At the vdW-DF2 level, Ti$_{3}$SrBa$_{2}$O$_{9}$ (space group P-3m1, No. 164) (-2% uniaxial strain along [11-20]) shows a calculated smallest valence-to-conduction band gap at the same k-point of 1.863 eV. According to GW (G0W0 from PBE), SrLaAlO4 (space group I4mm) has a calculated E$_{gap}$ of 5.08 eV. At the PET-OMat-S (machine-learned potential) level, NbTaP$_{2}$ (space group P-6m2, No. 187) shows a bulk modulus B of 162 GPa. At the PBE+D3(BJ) level, Al4Se3S (space group P3m1) (-1.5% biaxial strain in the (0001) plane) shows a perpendicular strain ε$_{⊥}$ along the (0001) normal of 0.788 %. According to DFT (PBE), RuCo3Si8 (space group C2/m) (at 4.5 GPa) has a cell volume per atom of 13.1 Å³ per atom. Experiment gives unstrained GaN (P63mc) a volume of 11.52 Å³/atom (diffraction). At the r2SCAN meta-GGA level, alpha-gallium nitride (-1% biaxial strain in the (0001) plane) shows a cell volume per atom of 11.2 Å³ per atom. According to DFT-LDA, GaAlSb2 (space group P3m1) (+1% uniaxial strain along [1-100]) has a cell volume per atom of 28.4 Å³ per atom. At the DFT (PBEsol) level, MgZnSi2N4 (space group Pc) (-1.2% uniaxial strain along [010]) shows a calculated E$_{gap}$ of 3.53 eV. At the DFT-LDA level, SnSSe (space group P3m1, No. 156) (P3m1 order with 10% unlike pairs) (remark: doubtful: it includes the strain energy of another functional's geometry) shows an E$_{f}$ of -0.40 eV/atom. Experiment gives In0.5Ga0.5N (alloy, wurtzite, P63mc) a band gap of 1.75 eV (film, 295 K, optical absorption). According to HSEsol, GaInN$_{2}$ (space group P3m1, No. 156) has a calculated smallest valence-to-conduction band gap at the same k-point of 1.240 eV. In the lab, Nb2O5 (high-temperature form, P2/m) shows a formation enthalpy of -454 kcal/mol (298 K). According to r2SCAN meta-GGA, Nb2O5 (space group Pbam) has an E$_{f}$ of -2.80 eV/atom. According to DFT (PBEsol), a sheet of Sc4Te3Se3 has an E$_{vac}$ − E$_{VBM}$ of 5.61 eV. According to DFT (PBE), RuMo (space group P4/mmm, No. 123) has a lowest zone-center optical phonon frequency (negative if imaginary) of 147.2 cm⁻¹. According to CHGNet 0.3.0 (machine-learned potential), L12 Cu$_{3}$Au (space group Pm-3m, No. 221) (+1% uniaxial strain along [001]) (remark: without LO-TO splitting) has a highest optical phonon frequency at Γ of 180 cm⁻¹. At the MACE-MPA-0 (machine-learned potential) level, MnSrSi$_{2}$ (space group I4/mmm, No. 139) (at 8 GPa) shows a cell volume per atom of 18.6 Å³ per atom. At the r2SCAN meta-GGA level, In$_{2}$TeS (space group Fmmm, No. 69) (+2% biaxial strain in the (100) plane) shows a longest S bond length in the first coordination shell of 2.504 angstrom and a perpendicular strain ε$_{⊥}$ along the (100) normal of -0.784 %.